DFT results

[PBE+D3(BJ)] Sn2GeSi (P-4m2): ΔEf = 0.12 eV atom⁻¹
[DFT (PBE)] NbFe3Li3O8 (R-3m, no. 166), +1.5% uniaxial strain along [0001] (remark: doubtful): near-Fermi-level density of states (DOS, window half-width ≈ 0.4 eV) = 0.327 states/eV per atom, spin polarization ratio near the Fermi energy = -75.98 %
[MACE-MPA-0 (machine-learned potential)] ZnTe (P6_422, no. 181), +2.25% biaxial strain in the (0001) plane: E_strained − E_unstrained = 5.376 meV/atom, mean in-plane normal stress in the tension-positive convention = 1.423 GPa
[SevenNet-0 (machine-learned potential)] ordered ZnGa1.5Al0.5O4 (R-3m, no. 166): elastic constant C44 = 60.17 GPa, Poisson's ratio (Voigt–Reuss–Hill average) = 0.320, aggregate compressional wave velocity VP = 6.857 km/s, polycrystalline transverse sound velocity = 3.531 km/s, Debye temperature derived from elastic moduli = 536.9 K
[HSE06@PBE] Ga3As3H2, sheet, on the lattice of Ga3P3H2: calculated Eg (direct) = 2.074 eV
[DFT (PBE)] AlGa5PAs5 (Pm, no. 6): conduction-band effective mass = 0.04 m_0
[DFT (PBE)] LuYLa2O6 (Pm, no. 6): minimum distance from Y to its nearest neighbors = 2.219 Å, maximum first-shell bond length around yttrium = 2.752 Å
[DFT (PBE)] Zn3S2Se (P3m1, no. 156), -1.2% biaxial strain in the (11-20) plane: volume per atom = 21.0 A^3/atom
[DFT (PBEsol)] ordered Sr0.5Ca0.5NbO3 (Fm-3m, no. 225): near-Fermi-level density of states (DOS, window half-width ≈ 0.2 eV) = 0.242 states/eV per atom, arithmetic mean of the Voigt and Reuss shear moduli = 76.75 GPa, Young's modulus E in the Hill approximation = 203.1 GPa, elastic constant C11 = 383.7 GPa, elastic constant C12 = 94.89 GPa, elastic constant C44 = 48.85 GPa
[HSE06 hybrid DFT] NbBi (I41md), +1.6% biaxial strain in the (001) plane (remark: doubtful: the step to a band edge, which was taken from another method's bands, may not hold here): calculated energy gap = 0.00 eV
[MACE-MPA-0+D3(BJ) (machine-learned potential)] In2MgSe4 (I-42d, no. 122): volume per atom = 25.8 A^3/atom
[BLYP] Ga3AsSb2 (Imm2, no. 44), +1% uniaxial strain along [010]: volume per atom = 30.3 A^3/atom
[optB88-vdW] PtTi2Se2Te4 (P3m1, no. 156), -3% uniaxial strain along [11-20]: calculated energy gap = 0.00 eV
[r2SCAN meta-GGA] IrTh (Cmcm, no. 63): volume per atom = 23.4 A^3/atom
[HSE06@PBE] BiNbBr8 (C2/m): calculated energy gap = 1.44 eV
[DFT (PBE)] HgZn5S4Se2 (Cm): conduction-band effective mass = 0.12 m_0
[PW91] ordered Sc0.25Al0.25Ga0.5N (Pm, no. 6): volume per atom = 12.2 A^3/atom
[DFT-LDA] MnS (P6_3/mmc, no. 194), at 15 GPa: magnetic moment = 0.00 μ_B/atom
[DFT (PBE)] GeO2 (C2221): calculated energy gap = 3.26 eV; vs experiment: GeO2 (amorphous): optical gap = 5.63 eV
[DFT (PBE)] Ga3PSb2 (I-4m2, no. 119): volume per atom = 26.7 A^3/atom
[DFT (PBEsol)] rhombohedral perovskite AlBiO3, -2.4% uniaxial strain along [0001]: E_strained − E_unstrained = 4.649 meV/atom, σ_uniaxial (tensile > 0) = -5.410 GPa
[revPBE] PbVTiS6, two-dimensional crystal, on the lattice of TiVSnS6: near-Fermi-level density of states (DOS, window half-width ≈ 0.2 eV) = 0.351 states/eV per atom
[DFT-LDA] Cu3PtAs2 (P-4m2, no. 115): near-Fermi-level density of states (DOS, window half-width ≈ 0.2 eV) = 0.374 states/eV per atom
[DFT (PBEsol)] La2CrNiO6 (Fm-3m): near-Fermi-level density of states (DOS, window half-width ≈ 0.2 eV) = 0.638 states/eV per atom, spin polarization ratio near the Fermi energy = 99.98 %, maximum spin magnetic moment on a single atom = 2.096 μB
[PBE0] cubic perovskite ZrBaO3: calculated Eg (direct) = 5.719 eV; vs experiment: smallest direct gap = 4.89 eV (cubic perovskite, UV-visible transmittance)
[EAM (force field)] Al5CuW2 (P4/mmm, no. 123): volume per atom = 16.2 A^3/atom
[PET-MAD-S 1.6 (machine-learned potential)] ZrSiC2 (Cm, no. 8): ΔEf = -0.30 eV atom⁻¹
[DFT (PBE)] ordered Sc0.5Al0.5N (P4/mmm, no. 123), -1.5% biaxial strain in the (100) plane: calculated Eg (direct) = 0.629 eV
[SevenNet-0 (machine-learned potential)] HfZrGe2Se8 (C222) (remark: doubtful: it relaxed to a cell whose proportions differ from the given one's by over 8%): ΔEf = -0.61 eV atom⁻¹
[DFT (PBEsol)] PtRu3 (Pm-3m, no. 221): elastic constant C44 = 254.7 GPa, Poisson's ratio (Voigt–Reuss–Hill average) = 0.241, aggregate compressional wave velocity VP = 6.392 km/s, polycrystalline transverse sound velocity = 3.733 km/s, Debye temperature derived from elastic moduli = 515.1 K
[DFT (PBE)] Mo2TaC3 (P-6m2, no. 187), -0.8% uniaxial strain along [0001]: lattice constant a = 2.965 Å, cell length c = 16.95 Å, crystallographic density Dx = 10.52 g/cm^3, ⟨dNN⟩ = 2.201 Å, minimum distance from Ta to its nearest neighbors = 2.234 Å, maximum first-shell bond length around tantalum = 2.280 Å
[DFT (PBE)] tetragonal perovskite TiPbO3, +0.8% uniaxial strain along [001]: static dielectric constant ε0 = 32.0; vs experiment: unstrained TiPbO3 (perovskite, P4mm): static permittivity = 200 (approximate value)